Calculated properties

[HSE06] B₂NP (R3m, #160), (11-20) surface, 5.8 Å slab: calculated direct gap Eg,dir = 2.082 eV
[r2SCAN] α-PbO, isolated sheet, 3 layers thick: calculated direct gap Eg,dir = 2.466 eV [observed: bulk PbO (P4/nmm): smallest direct gap = 2.84 eV (300 K, optical absorption)]
[HSE06@PBE] BN (P-6m2, #187), isolated sheet, 2 layers thick: calculated direct gap Eg,dir = 5.952 eV [observed: BN (hexagonal (layered), P63/mmc): smallest direct gap = 6.42 eV (film, 300 K, photocurrent excitation spectroscopy)]
[HSE06] YScN₂ (P4/mmm, #123), (110) surface, 21.3 Å slab: calculated direct gap Eg,dir = 1.009 eV
[HSE06@PBE] Sb₄S₃Te₃ (Cm, #8), isolated sheet, 1 ML: calculated direct gap Eg,dir = 1.383 eV
[r2SCAN+rVV10] ferroelectric LiNbO₃, (11-20) surface, 5.1 Å slab: calculated direct gap Eg,dir = 4.044 eV [observed: bulk LiNbO3 (R3c): smallest direct gap = 4.12 eV (optical absorption)]
[PBEsol] MgS, (001) film, about 10 Å thick, with Sn for the outermost Mg: calculated direct gap Eg,dir = 0.624 eV
[PBE+D3(BJ)] MgSiO₃ (C2/m, #12), (001) surface, 22.2 Å slab: calculated direct gap Eg,dir = 2.554 eV [observed: bulk MgSiO3 (enstatite, Pbca): band gap = 8.8 eV (300 K, normal-incidence specular reflectance)]
[GLLB-SC] Sb2SeTe2 (R3m): calculated direct gap Eg,dir = 0.350 eV [observed: Sb2SeTe2 (alloy, R-3m): band gap = 0.42 eV (98 K, FTIR)]
[HSE06@PBE] MoSeTe (P-3m1, #164), isolated sheet, 1 ML: calculated direct gap Eg,dir = 1.960 eV
[r2SCAN] AgCoO2 (R-3m): calculated direct gap Eg,dir = 1.314 eV
[PBE] CuPt-type InGaP₂, (11-20) surface, 8.1 Å slab: calculated direct gap Eg,dir = 1.483 eV [observed: bulk Ga0.5In0.5P (CuPt-ordered, R3m): band gap = 1.85 eV (298 K, ordered alloy, smallest gap observed)]
[HSE06@PBE] m-ZrO₂, (010) surface, 7.9 Å slab: calculated direct gap Eg,dir = 3.578 eV [observed: bulk ZrO2 (monoclinic, P21/c): smallest direct gap = 5.3 eV (electron energy loss spectroscopy)]
[HSE06@PBE] KLiAu₂S₂ (Amm2, #38), (010) surface, 14.7 Å slab (remark: doubtful: the cells may differ in a second way, such as a distortion that only some of them made, so their differences needn't come from the stated change): calculated direct gap Eg,dir = 2.479 eV
[PBE] Rb₂SiF₆ (Fm-3m, #225), (110) surface, 6.1 Å slab: calculated direct gap Eg,dir = 6.409 eV
[HSE06@PBE] AgSO3F (C2/m), sheet, 2 layers: calculated direct gap Eg,dir = 3.943 eV
[LDA] MoO3-II (P21/m), sheet, 3 layers: calculated direct gap Eg,dir = 2.330 eV [observed: MoO3 (orthorhombic alpha-MoO3, Pnma): smallest direct gap = 3.2 eV (nanostructure, diffuse reflectance spectroscopy)]
[PBE0@PBE] PbCdTe2 (R3m), sheet, 3 layers: calculated direct gap Eg,dir = 1.921 eV
[WC] BiSbSeTe₂ (P2/m, #10) (remark: doubtful: the gap is so narrow that the bands may be crossed or inverted): calculated direct gap Eg,dir = 0.067 eV
[rev-vdW-DF2] SnHfO3 (R-3): calculated direct gap Eg,dir = 3.273 eV
[HSE06@PBE] InGa₂P₂As, (100)-cut slab, around 8 Å in thickness, indices relative to the ordered structure's axes, outermost As exchanged for N: calculated direct gap Eg,dir = 1.629 eV
[r2SCAN+D3(BJ)] BiSbSe3 (R3m), sheet, 2 layers: calculated direct gap Eg,dir = 0.662 eV
[HSE06@PBE] InSe (R3m), sheet, 3 layers: calculated direct gap Eg,dir = 1.430 eV [observed: bulk InSe (rhombohedral, R3m): smallest direct gap = 1.35 eV]
[HSE06@PBE] Lu₂O₃ (P-3m1, #164), (0001) surface, 11.3 Å slab: calculated direct gap Eg,dir = 5.911 eV [observed: bulk Lu2O3 (Ia-3): band gap = 5.79 eV (optical spectra)]